Simulation summary

In experiments on the (100) surface of Ga2O3 (C2/m), the electron affinity is 4 eV (single crystal, (100) face, photoemission spectroscopy). With vdW-DF2, we obtain for β-Ga₂O₃ (100) (slab thickness = 11.9 Å) an electron affinity of 5.29 eV. Calculations on a sheet of WS2 with AM05 (remark: doubtful) yield an electron affinity of 5.54 eV. Calculations on a nanosheet of CdI2-type MgI₂ (P3̄m1) (2L) with PBE+D3 yield an electron affinity of 2.76 eV. Calculations on a nanosheet of AgCuI₂ (P2₁/m) (1-layer) with PBE+D3 yield an electron affinity of 3.24 eV.